Compound & Symmetry & Case & expt. & Functional & Result \\
\hline
orthorhombic FeOCl (iron(III) oxychloride) & #59 & - & formation enthalpy = -411 kJ/mol (powder, 298.15 K, HCl solution calorimetry) & DFT-LDA & formation energy -1.1 eV atom⁻¹ \\
3R-zirconium(II) chloride & - & - & a = 3.38 Å (3-layer polytype) & HSEsol & unit cell dimension a 3.355 Å; lattice parameter c 20.722 Å \\
monoclinic CaO5SiSn & #15 & - & - & r²SCAN0 & clamped-ion dielectric permittivity ε(∞) 2.96 \\
sulvanite Cu3S4V & #215 & - & volume = 19.59 Å³/atom (diffraction) & DFT (PBEsol) & atomic volume 19 Å^3/atom \\
bytízite (Cu3SbSe3) & - & with r2SCAN cell and atomic positions & band gap = 0.95 eV (powder, 295 K, optical absorption edge) & mTASK & calculated Eg 1.0 eV \\
monoclinic K2S5Sn2 & #15 & - & - & BEEF-vdW & unit cell dimension a 11.295 Å; lattice parameter b 7.962 Å; lattice parameter c 11.840 Å; lattice parameter β 108.33 deg \\
Sc5Si3 & P63/mcm & - & - & r²SCAN+D4 & atomic volume 19 Å^3/atom \\
TiAl3-type Pd3Ta & - & - & formation enthalpy = -144.4 kJ/mol (direct synthesis calorimetry at 1473 K) & rev-vdW-DF2 & formation energy -0.5 eV atom⁻¹ \\
vacancy-ordered double perovskite cesium hexabromotellurate(IV) & - & - & - & B3LYP & formation energy -1.2 eV atom⁻¹ \\
triclinic Cu6La4MnS10 & #2 & - & - & r2SCAN meta-GGA & spin moment of manganese 4.34 Bohr magnetons \\
tetragonal thallium indium selenide & - & after r2SCAN+rVV10 structural relaxation & band gap = 1.18 eV (300 K, optical absorption edge) & evGW0 & calculated Eg 1.6 eV \\
beta-GaS & P63/mmc & - & formation enthalpy = -1.088 eV/atom (298 K) & optB86b-vdW & formation energy -0.7 eV atom⁻¹ \\
perovskite YFO & - & - & - & PBE0 & frequency of the highest optical mode at Γ with LO–TO splitting 670 cm⁻¹ \\
orthorhombic lead hafnium oxide & #55 & - & - & r2SCAN meta-GGA & aggregate shear modulus 78.9 GPa; effective isotropic Young modulus Y 198 GPa; Poisson's ratio of a randomly oriented polycrystal 0.255; elastic stiffness c11 201 GPa; elastic stiffness c12 87.5 GPa; elastic stiffness c13 64.2 GPa \\
Rh (elemental rhodium) & - & - & bulk modulus = 282 GPa (fcc) & LAK & bulk modulus 223 GPa \\
YAlO3 & Pnma & - & a = 3.68 Å (perovskite, cubic or pseudocubic cell, on the paper's own axes) & PBE0 & unit cell dimension a 5.328 Å; lattice parameter b 7.360 Å; lattice parameter c 5.167 Å \\